Simulation summary

orthorhombic Hg2ZnO3 (Cmc21, #36) was studied in r2SCAN, where its shear modulus equals 9 GPa and its tensile modulus equals 26 GPa.

monoclinic CrGe8As7Te20 (Cm, #8) was studied in r²SCAN+rVV10 (remark: the magnetic order is undecided), where its net spin moment equals 0.1 μB/atom.

Within r²SCAN+rVV10, scheelite-type BaWO4 (I41/a, #88) is found to have a surface energy γ of the (001) face with its energetically favored termination of 0.576 J/m^2.

Within r2SCAN, tetragonal Fe31Pd32Sb (I4/mmm, #139) is found to have a density of 9.86 g/cm^3, an energy relative to the most stable decomposition products of 19 meV per atom, an atomization energy per atom of 4.47 eV per atom and a density of states at the Fermi level of 0.56 per eV per atom.

Within r2SCAN, interstitial He (He_{i}) in hexagonal CaNi3ZnAl (P-6m2, #187) is found to have a binding energy Eb of one inserted He atom of -1.33 eV, a change in cell volume induced by one extra helium atom of 4.1 Å3 and a M_tot(host cell + one He atom) − M_tot(host cell) of 0.00 μ_B.

A (0001) slab of rhombohedral MgAg3Au2 (R32, #155) was studied in RPBE, where its OH adsorption energy (RPBE) equals 0.22 eV, its OOH adsorption energy (RPBE) equals 3.59 eV and its E_ads(OH) − E_ads(OOH) (RPBE) equals -3.373 eV.

monoclinic Ta2Al3 (C2/m, #12) was studied in r2SCAN, where its net spin moment equals 0.0 μB/atom.

A (1 1 0) slab of orthorhombic GdFe2SiC (Cmcm, #63) was studied in r2SCAN, where its electron work function equals 2.8 eV.

Cs2Pt2Cd (R-3m) was studied in r²SCAN+rVV10, where its net spin moment equals 0.0 μB/atom.

A (1 1 -2) slab of monoclinic W2N3 (Cm, #8) was studied in r2SCAN, where its surface energy equals 2.3 J/m^2.

A (1 0 0) slab of monoclinic Pd5B (P21/c, #14) was studied in RPBE, where its surface energy equals 1.3 J/m^2.

Within r2SCAN, the (310) surface of Sm3Ni6Ga2 (Im-3m) (no spin) is found to have a surface energy of 1.5 J/m^2.

Within r2SCAN, matlockite-type BiOCl is found to have a bulk modulus K of 46 GPa. In experiments on BiOCl (P4/nmm), the bulk modulus is 54 GPa (nanostructure, high-pressure X-ray diffraction).

Within HSE06, triclinic RbC4O4N3H2 (P-1, #2) is found to have a calculated energy band gap of 2.9 eV.

Within r²SCAN+rVV10, a neutral vacant Mg site (VMg) in hexagonal Cs6MgTe4 (P63mc, #186) is found to have a change in net spin moment caused by a single vacancy of 0.00 μ_B.

Within HSEsol, Rb8Na16TaSb7Se32 (I-42m) is found to have a V/N of 31 Å³/atom.